Simulation summary

Q: What does rMS-RPBEl give for TaMo2 (P4/mmm, no. 123)?
A: The mean atomic volume is 16.2 Å³/atom.

Q: What does DFT-r2SCAN give for ordered Na0.5Li1.5Te (P-4m2, no. 115)?
A: The mean atomic volume is 25.3 Å³/atom.

Q: What does DFT-PBEsol give for La3Y3InGa2Ge3 (C2, no. 5) (-3% equibiaxial strain in (001))?
A: The mean atomic volume is 24.2 Å³/atom.

Task: estimate the vdW-DF3-opt2 result for SiC (I212121, no. 24) (-0.5% equibiaxial strain in (001)).
Answer: mean atomic volume 11.0 Å³/atom
Measurements on unstrained SiC (R3m) find a volume of 10.35 Å³/atom (diffraction).

Task: estimate the PET-MAD-S 1.6 (machine-learned potential) result for PbHfO3 (R3m, no. 160) (under 10 GPa pressure).
Answer: mean atomic volume 13.5 Å³/atom
Measurements on PbHfO3 (Pbam) at ambient pressure find a volume of 13.97 Å³/atom (diffraction).

Task: estimate the DFT-HSE06 result for Na2Te5 (C2/m).
Answer: mean atomic volume 34.0 Å³/atom

Q: What does DFT-r2SCAN give for V2Ni4Al3Ga3 (I4/mmm, no. 139)?
A: The mean atomic volume is 12.5 Å³/atom.

Q: What does PET-MAD-S 1.6 (machine-learned potential) give for Na2InScS4 (P-3m1, no. 164)?
A: The mean atomic volume is 20.9 Å³/atom.

Q: What does DFT-r2SCAN give for wurtzite-derived Zn3MoN4 (-3% equibiaxial strain in (001))?
A: The mean atomic volume is 11.6 Å³/atom.
Experiment gives unstrained Zn3MoN4 (Pmn21) a volume of 12.33 Å³/atom (295 K, diffraction).

Task: estimate the DFT-r2SCAN result for Mg3Sc3Cu2 (P-62m).
Answer: mean atomic volume 20.1 Å³/atom

Q: What does DFT-PBEsol give for YbNi2Si2 (I4/mmm, no. 139) (+0.75% equibiaxial strain in (100))?
A: The mean atomic volume is 14.5 Å³/atom.

Q: What does DFT-HSE06 give for MgLi2SnTe4 (I-4, no. 82)?
A: The mean atomic volume is 32.9 Å³/atom.

Task: estimate the DFT-r2SCAN result for Sc4InAlN6 (Amm2).
Answer: mean atomic volume 11.2 Å³/atom

Task: estimate the PET-MAD-S 1.6+D3(BJ) (machine-learned potential) result for ordered CaSe0.5Te0.5 (R3m, no. 160).
Answer: mean atomic volume 38.9 Å³/atom

Q: What does DFT-r2SCAN give for Li3LaAs2 (P-3m1, no. 164)?
A: The mean atomic volume is 19.3 Å³/atom.

Task: estimate the DFT-PBEsol result for Sc4GaPS2 (P2/m, no. 10).
Answer: mean atomic volume 18.1 Å³/atom

Task: estimate the WC result for ZrNbB4 (Pmma, no. 51) (2/2 superlattice).
Answer: mean atomic volume 9.6 Å³/atom

Task: estimate the DFT-PBEsol result for Cs3NbSe3Te (R3m, no. 160).
Answer: mean atomic volume 39.8 Å³/atom

Q: What does DFT (LDA) give for VPd2Zn (P4/mmm, no. 123)?
A: The mean atomic volume is 13.3 Å³/atom.

Q: What does DFT-HSE06 give for SrLiBi (P63/mmc, no. 194)?
A: The mean atomic volume is 29.5 Å³/atom.

Task: estimate the DFT (LDA) result for Rb5AuI4 (I4/mmm, no. 139).
Answer: mean atomic volume 43.7 Å³/atom

Q: What does vdW-DF-C09 give for Ca2CuZn3 (R-3m)?
A: The mean atomic volume is 18.5 Å³/atom.

Task: estimate the DFT-PBEsol result for Si5C3 (Amm2, no. 38) (under 16 GPa pressure).
Answer: mean atomic volume 11.1 Å³/atom

Q: What does HSE03 give for Mn3FeAl4 (P4/mmm, no. 123) (+1.5% equibiaxial strain in (110)) (remark: doubtful: it relaxed to a cell whose proportions differ from the given one's by over 8%)?
A: The mean atomic volume is 14.9 Å³/atom.